{"compound": "PuBr₃ (plutonium(III) bromide)", "space_group": "Cmcm", "system": "atomically thin sheet, 1 layer", "method": "optPBE-vdW", "energy of formation [eV per atom]": -1.88}
{"compound": "Ti₂Co₃Si (10-10) surface", "space_group": "P6₃/mmc", "system": "4.1 Å film", "method": "HSE", "density of states within about 0.2 eV of the Fermi level [states/eV per atom]": 0.522}
{"compound": "RuNiCu₂Al₄", "space_group": "Amm2", "system": "Si substitutional on Al (site 1 of 2), 1 in 16", "method": "BEEF-vdW", "remark": "doubtful: it includes the strain energy of another functional's geometry", "substitution energy [eV]": 0.69}
{"compound": "Nb₃C₂", "space_group": "R-3c", "system": "neutral Nb self-interstitial, 40-atom cell", "method": "r²SCAN", "largest shift of a host atom [Å]": 0.738}
{"compound": "Rh₅Cu", "space_group": "C2/m", "method": "r2SCAN+D3(BJ)-ATM", "density of states within about 0.2 eV of the Fermi level [states/eV per atom]": 1.503}
{"compound": "Cd₄HgS₄Te", "space_group": "Imm2", "method": "GGA-PBEsol", "calculated smallest direct gap [eV]": 0.212}
{"compound": "NbMoW₁₂Al₂", "space_group": "C2/m", "method": "HISS", "volume [Å³ per atom]": 15.6}
{"compound": "Ag₂TcBr₆", "space_group": "R-3", "method": "optB88-vdW", "density of states within about 0.2 eV of the Fermi level [states/eV per atom]": 1.084}
{"compound": "LaRh₂SbAs (100) surface", "space_group": "P4/nmm", "system": "8.8 Å film", "method": "r2SCAN+rVV10", "remark": "doubtful: it includes the strain energy of another functional's geometry", "surface energy [J/m²]": 1.30}
{"compound": "Ba3Co4Ge4", "space_group": "I-43m", "method": "GGA-PBEsol", "density of states within about 0.4 eV of the Fermi level [states/eV per atom]": 0.789}
{"compound": "orthorhombic Cu₃AsS₄", "system": "Ir substitutional on As, 1 in 4", "method": "GAM", "remark": "doubtful: it includes the strain energy of another functional's geometry", "substitution energy [eV]": 0.57}
{"compound": "Ag₆InSb", "space_group": "P-6m2", "system": "Mg substitutional on Ag (site 1 of 2), 1 in 18", "method": "r²SCAN", "density of states within about 0.4 eV of the Fermi level [states/eV per atom]": 0.281}
{"compound": "Ba₂CaPt₇B₂", "space_group": "C2/m", "system": "neutral Pt self-interstitial, 36-atom cell, from the pure elements", "method": "r²SCAN", "defect formation energy [eV]": 3.80}
{"compound": "GaAlSb₂", "space_group": "C222", "system": "neutral vacancy on the Al sublattice (site 1 of 2), 24-atom cell", "method": "r²SCAN", "mean outward shift of the defect site's first shell of neighbours [Å]": -0.175, "largest shift of a host atom [Å]": 0.193}
{"compound": "Mo₂GaC", "system": "(10-10)-oriented film, about 8 Å thick", "method": "GGA-PBEsol", "density of states within about 0.2 eV of the Fermi level [states/eV per atom]": 0.820}
{"compound": "NbWS3Se", "system": "sheet", "method": "HSEsol+SOC", "density of states within about 0.4 eV of the Fermi level [states/eV per atom]": 0.292}
{"compound": "As2Te3", "space_group": "C2/m", "method": "r2SCAN+D3(BJ)", "calculated band gap [eV]": 0.29, "measured": "As2Te3 (alpha, monoclinic, C2/m): band gap 0.46 eV"}
{"compound": "ScZrN₂ (10-10) surface", "space_group": "R-3m", "system": "9.2 Å film", "method": "r²SCAN", "density of states within about 0.2 eV of the Fermi level [states/eV per atom]": 0.342}
{"compound": "AuAg₃", "space_group": "I4/mmm", "method": "HSEsol", "remark": "doubtful", "density of states within about 0.4 eV of the Fermi level [states/eV per atom]": 0.228}
{"compound": "Hf₄AlC₂Te", "space_group": "P-6m2", "system": "neutral antisite Al on the Hf sublattice (site 1 of 2), 32-atom cell", "method": "GGA-PBEsol", "density of states within about 0.4 eV of the Fermi level [states/eV per atom]": 0.295}
{"compound": "Cd₃ZnSn₂O₈", "space_group": "Imm2", "system": "neutral antisite Zn on the Cd sublattice (6-fold site), 28-atom cell, from the pure elements", "method": "HSE", "remark": "doubtful: it includes the strain energy of another functional's geometry", "defect formation energy [eV]": -0.88}
{"compound": "La3Se2S", "space_group": "P-3m1", "system": "I substituting for S, 1 in 4", "method": "DFT-LDA", "density of states within about 0.4 eV of the Fermi level [states/eV per atom]": 0.640}
{"compound": "LaYSn2", "space_group": "Pm", "method": "r2SCAN+SOC", "volume [Å³ per atom]": 30.0}
{"compound": "Th₂N₂S (11-20) surface", "space_group": "P-3m1", "system": "8.0 Å film", "method": "HSE", "calculated band gap [eV]": 2.51}
{"compound": "Ti₂CoNi₂Si₄", "space_group": "P-3m1", "system": "neutral antisite Si on the Ni sublattice, 36-atom cell", "method": "GGA-PBEsol", "density of states within about 0.4 eV of the Fermi level [states/eV per atom]": 0.383}
{"compound": "Ca₅Au₄Ge (101) surface", "space_group": "P4/mmm", "system": "10.4 Å film", "method": "r²SCAN", "work function [eV]": 3.32}
{"compound": "ScGaAl₄N₆", "space_group": "P3m1", "system": "neutral vacancy on the Al sublattice (site 4 of 4), 36-atom cell, from the pure elements", "method": "DFT-LDA", "remark": "doubtful: it includes the strain energy of another functional's geometry", "defect formation energy [eV]": 9.56}
{"compound": "WIr₂Rh", "space_group": "Amm2", "system": "neutral antisite W on the Rh sublattice, 32-atom cell, from the pure elements", "method": "HSE", "remark": "doubtful: it includes the strain energy of another functional's geometry", "defect formation energy [eV]": 0.27}
{"compound": "Hf₅ZrZn₂O₂", "space_group": "Amm2", "method": "GGA-PBEsol", "volume [Å³ per atom]": 16.0}
{"compound": "Y5Pd4In", "space_group": "P4/mmm", "system": "(101) surface, 13.7 Å film", "method": "r²SCAN", "density of states within about 0.2 eV of the Fermi level [states/eV per atom]": 0.539}
{"compound": "CaCuBi (110) surface", "space_group": "F-43m", "system": "11.6 Å film", "method": "r²SCAN", "remark": "doubtful: it includes the strain energy of another functional's geometry", "surface energy [J/m²]": 0.80}
{"compound": "PtAu8Ag6", "space_group": "R-3", "system": "neutral Pt-on-Au antisite (next to 5 Ag, 7 Au and 1 Pt), 30-atom cell, from the pure elements", "method": "PET-MAD-S 1.6 (machine-learned potential)", "defect formation energy [eV]": 0.15}